Computed values

Q: What does r²SCAN give for Li3BiO4 (space group P2/c)?
A: The volume is 10.2 A^3/atom.

Q: What does SCAN+rVV10 give for monoclinic C4H6S (space group C2/c)?
A: The volume is 10.0 A^3/atom.

Q: What does HSE give for trigonal Ni12Zr2Si7 (space group P-3) ((11-20) plane strained biaxially by -3.6%)?
A: The volume is 11.7 A^3/atom.

Task: estimate the r²SCAN result for rhombohedral Cu2Au6Ca3Ba (space group R3m).
Answer: volume 21.1 A^3/atom

Q: What does GGA-PBEsol give for Ta6V2Pt (space group Immm)?
A: The volume is 16.3 A^3/atom.

Q: What does PET-OMat-S (machine-learned potential) give for monoclinic Ni2PdHfSi4 (space group Pm) (ε_[001] = -2.4%, uniaxial)?
A: The volume is 13.9 A^3/atom.

Q: What does HSE give for AgBC4N4 (space group P-43m) (+0.8% biaxial strain in the (001) plane)?
A: The volume is 19.4 A^3/atom.

Task: estimate the r²SCAN result for tetragonal MoSrO4 (P = 8 GPa).
Answer: volume 13.4 A^3/atom
As measured, MoSrO4 (I41/a) at ambient pressure has a volume of 14.55 Å³/atom (diffraction).

Task: estimate the r²SCAN result for Rb3MnO4 (space group I-42m) (at 2 GPa).
Answer: volume 19.7 A^3/atom

Q: What does vdW-DF-cx give for CuInSn2O6 (space group R3) (+2% uniaxial strain along [11-20])?
A: The volume is 12.7 A^3/atom.

Q: What does r2SCAN+SOC give for orthorhombic Pd3Ir3ScY5 (space group Imm2)?
A: The volume is 20.0 A^3/atom.

Task: estimate the GGA-PBEsol result for Li2InBS4 (space group I-4).
Answer: volume 18.6 A^3/atom